r2SCAN+rVV10 predicts that BeZnCd₂S₄ in I-4 has a magnetic moment of 0.0 μB per atom.
DFT-HSE06 gives ZnLu₂Se₄ in R-3m a theoretical band gap of 2.0 eV.
DFT-r2SCAN predicts that a (100)-oriented Cu₃AgBa₄S₄F₄ surface in P-42m has a surface formation energy of 0.6 J/m².
r2SCAN+rVV10 gives an interstitial Li atom in Sn₃Mg₂Se₆S₂ in P2₁3 a relaxation volume of one Li interstitial of 10.7 Å³ and a change in total cell magnetisation on addition of one lithium atom of 0.00 Bohr magnetons.
r2SCAN, Reuss's bound at 300 K predicts that alpha-quartz germanium dioxide in P3₂21 has a r2SCAN Reuss-averaged bulk modulus at room temperature of 39.0 GPa. Experimentally, it has a bulk modulus of 39.1 GPa (quartz structure, isothermal, neutron diffraction compression).
r2SCAN+rVV10 predicts that BiSr₂NaTe in P4/nmm has a compression modulus of 31 GPa.
DFT-r2SCAN gives B33 NiHf a formation energy of -0.5 eV per atom. Experimentally, it has a formation enthalpy of -96.6 kJ/mol (298 K, direct synthesis calorimetry).
DFT-HSE06 predicts that Sn₂SrLi₂Te₄ in R-3m has a theoretical minimum vertical gap between the valence and conduction bands of 1.66 eV.
DFT-r2SCAN predicts that a (11-20)-oriented VScO₃ surface in R-3 has a surface formation energy of 1.5 J/m².
r2SCAN+rVV10 gives Zr₄Tl₃Te₅ in P-6m2 (spin-paired calculation) a theoretical band gap of 0.0 eV.
r2SCAN+rVV10 gives ordered MgSe₀.₅S₁.₅ in P2₁ a magnetic moment of 0.0 μB per atom.
DFT-r2SCAN predicts that PtNi₉W₂ in I4/mmm has a magnetic moment of 0.0 μB per atom.
DFT-r2SCAN gives AcSn3 in I4/mmm a formation energy of -0.5 eV per atom.
DFT-r2SCAN predicts that a (201)-oriented Cu₃Rh₄V surface in C2/m has a surface formation energy of 2.1 J/m².
r2SCAN+rVV10 gives a (010)-oriented GaZrSc₃Si₂Te surface in Cmcm a surface formation energy of 0.3 J/m².
DFT-r2SCAN gives Ti3Pt2N2 in R-3m (remark: the magnetic order is undecided) a largest atomic magnetic moment of 0.15 Bohr magnetons, a magnetization of 0.00 T, an abs((N_↑ − N_↓)/(N_↑ + N_↓)) at EF of 0.00 % and an energy change from FM to the most stable non-FM ordering of -1 meV per magnetic atom.